Simulation summary

| Formula | Symmetry | Case | experiment | Method | Average volume per atom [Å³ per atom] |
|---|---|---|---|---|---|
| ScYAl2O6 | No. 164 | -3% biaxial strain in the (0001) plane | - | PET-OMat-S (machine-learned potential) | 11 |
| CdZnS2 | No. 115 | - | - | PBE+D3 | 22 |
| NiCoPt2 | No. 65 | +1% biaxial strain in the (010) plane | - | EAM (force field) | 13 |
| AlAs (aluminum arsenide) | - | - | volume 22.67 Å³/atom (diffraction) | DFT-PBE | 24 |
| TlBiSe2 (thallium bismuth selenide) | No. 166 | +1.2% biaxial strain in the (0001) plane | - | PET-OMAD-S (machine-learned potential) | 29 |
| Ge2N2O | No. 36 | - | volume 13.68 Å³/atom (diffraction) | DFT-PBEsol | 14 |
| SnGe2SiO8 | No. 12 | +0.5% uniaxial strain along [001] | - | rigid-ion Morse (force field) | 10 |
| Li2HCl | R-3m | - | - | DFT (r2SCAN) | 13 |
| Zr2GeSiO8 | No. 160 | at 1.5 GPa | - | PET-OMat-S (machine-learned potential) | 25 |
| MgZn2S2Se | P3m1 | +3% biaxial strain in the (0001) plane | - | DFT-PBE | 23 |
| La2ScGaO6 | Fm-3m | at 20 GPa | - | DFT-PBEsol | 11 |
| Mo2Ru3 | No. 164 | - | - | DFT (r2SCAN) | 15 |
| AlIn2GaO6 | No. 146 | - | - | DFT (r2SCAN) | 11 |
| GeSi4 | Cm | +0.5% biaxial strain in the (100) plane | - | Tersoff (force field) | 21 |
| MoSi3C4 | No. 156 | - | - | PET-OMAD-S (machine-learned potential) | 11 |
| BaSrTi2O6 (BST50) | No. 123 | -2% biaxial strain in the (110) plane | - | PET-MAD-S 1.6 (machine-learned potential) | 12 |